First-principles data

When SnSiO4 (Cmmm) (-1% uniaxial strain along [100]) is calculated with GW (G0W0@LDA), the theoretical E_g is 3.9 eV. When lithium scandium tetrafluoride (R-3m, No. 166) is calculated with DFT-PBE, the theoretical E_g is 6.0 eV. We ran DFT (LDA) on ZrNiSi2 (Pmn21) (+1.6% biaxial strain in the (001) plane, other dimensions held) and found that its theoretical E_g is 0.0 eV. When CoNi3Al4 (P4/mmm) (at 3 GPa) is calculated with DFT-PBEsol, the theoretical E_g is 0.0 eV. We ran HSE06@PBE on a 2D form of ZnTeO4 and found that its theoretical E_g is 3.8 eV. When Be3CdO4 (Amm2, No. 38) (lattice parameters set to Be3CuO4 values) is calculated with HSEsol, the theoretical E_g is 4.0 eV. When ZnSnO2 (P4mm, No. 99) is calculated with HSE06@PBE, the theoretical E_g is 2.2 eV. We ran DFT-PBEsol on cubic perovskite BaCrO3 (remark: not the ground state) and found that its theoretical E_g is 0.0 eV. When BaCdBiF (P4/nmm, No. 129) is calculated with PBE0@PBE, the theoretical E_g is 1.4 eV. When GeSi3O8 (C2) is calculated with PBEsol+U, the theoretical E_g is 4.8 eV. We ran GLLB-SC on antifluorite Li2Te (Fm-3m) and found that its theoretical E_g is 4.3 eV. When NaLaZr2O6 (Imm2, No. 44) (+2.4% (001) biaxial strain) is calculated with HSE06@PBE, the theoretical E_g is 5.5 eV. When CdTe (P63mc) is measured, the band gap is 1.47 eV (film, UV-Vis absorption). We ran r2SCAN+D3(BJ) on wurtzite cadmium telluride (from an initial WZ structure) and found that its theoretical E_g is 1.3 eV. We ran GW (G0W0@PBE) on Al4SbP3 (P-43m) and found that its theoretical E_g is 1.2 eV. Experiment gives In0.5Ga0.5P (R3m) a band gap of 1.85 eV (CuPt-ordered, 298 K, ordered alloy, smallest gap observed). We ran DFT-PBEsol on CuPt-type In0.5Ga0.5P and found that its theoretical E_g is 0.5 eV. When CuSb2GaTe5 (P3m1, No. 156) (+1.2% (0001) biaxial strain) is calculated with optB88-vdW, the theoretical E_g is 0.0 eV.